Calculated properties

BEEF-vdW gives Zr3N4 (R-3m) (remark: without LO-TO splitting) a top optical phonon of 656 cm-1.
EAM (force field) predicts that AgAu (Pmma) (remark: without LO-TO splitting) has a top optical phonon of 156 cm-1.
r2SCAN+D3(BJ) predicts that Ag3ScIn2Te6 (C2) (remark: without LO-TO splitting) has a top optical phonon of 239 cm-1.
GFN1-xTB (tight binding) gives Al$_3$P$_2$As (P-4m2) (remark: without LO-TO splitting) a top optical phonon of 424 cm-1.
HSE06 predicts that Cu2HgSiS4 (Pc) (+3% shear strain between [001] and [010]) (remark: without LO-TO splitting) has a top optical phonon of 526 cm-1.
r²SCAN gives Ag$_3$LiS$_2$ (R-3m) (remark: doubtful: it relaxed to a cell whose proportions differ from the given one's by over 8%; without LO-TO splitting) a top optical phonon of 566 cm-1.
PBEsol predicts that Mg$_4$Au$_4$GaSn$_3$ (P-43m) (in the unit cell of Mg$_4$Au$_4$Al$_3$Ga) (remark: without LO-TO splitting) has a top optical phonon of 280 cm-1.
PBEsol predicts that Ba3Hf2O7 (I4/mmm) (remark: without LO-TO splitting) has a top optical phonon of 673 cm-1.
HSE06 predicts that Au$_3$GeS$_4$ (I-42m) (remark: without LO-TO splitting) has a top optical phonon of 350 cm-1.
r²SCAN gives cerium nickel borocarbide (CeNi$_2$B$_2$C) (I4/mmm) (remark: without LO-TO splitting) a top optical phonon of 1255 cm-1.
r²SCAN gives ordered Ba$_{0.8}$Sr$_{0.2}$O (I4/m) (remark: without LO-TO splitting) a top optical phonon of 309 cm-1.
MACE-MPA-0 (machine-learned potential) gives VCrC (P3m1) (in the unit cell of HfCrC) (remark: without LO-TO splitting) a top optical phonon of 523 cm-1.
HISS gives BaMnPF (P4/nmm) (remark: without LO-TO splitting) a top optical phonon of 320 cm-1.
PBEsol predicts that NaSbN2 (R-3m) (remark: without LO-TO splitting) has a top optical phonon of 571 cm-1.
PBEsol gives HfOs4Pt (F-43m) (remark: without LO-TO splitting) a top optical phonon of 267 cm-1.
r2SCAN+D3(BJ) gives ordered Ti$_{0.25}$Hf$_{0.75}$S$_{0.25}$Se$_{1.75}$ (P3m1) (remark: without LO-TO splitting) a top optical phonon of 313 cm-1.
PET-OMAD-S (machine-learned potential) gives C15 NbCr$_2$ (Fd-3m) (remark: without LO-TO splitting) a top optical phonon of 356 cm-1.
r²SCAN predicts that WSnO4 (Pnna) (+1% biaxial strain in the (001) plane) (remark: without LO-TO splitting) has a top optical phonon of 972 cm-1. In the lab, unstrained WSnO4 (Pnna) shows a highest zone-centre phonon of 778 cm⁻¹ (powder, micro-Raman spectroscopy).
MACE-MPA-0+D3(BJ) (machine-learned potential) predicts that Mo$_3$S$_3$Se$_2$Te (Cm) (under biaxial strain of +1.5% in the (001) plane) (remark: without LO-TO splitting) has a top optical phonon of 407 cm-1.
PBEsol gives KLi2F3 (Immm) (remark: without LO-TO splitting) a top optical phonon of 476 cm-1.
r2SCAN+D3(BJ) gives VSn2S3Se3 (R3) (remark: without LO-TO splitting) a top optical phonon of 354 cm-1.
PET-MAD-S 1.6 (machine-learned potential) gives ScPt$_2$Zn$_3$ (P6/mmm) (under biaxial strain of -0.5% in the (0001) plane) (remark: without LO-TO splitting) a top optical phonon of 301 cm-1.
PET-OMat-S (machine-learned potential) predicts that TaZrVN$_3$ (P3) (remark: without LO-TO splitting) has a top optical phonon of 665 cm-1.
PBEsol gives HgCu$_4$ (I4/m) (remark: without LO-TO splitting) a top optical phonon of 203 cm-1.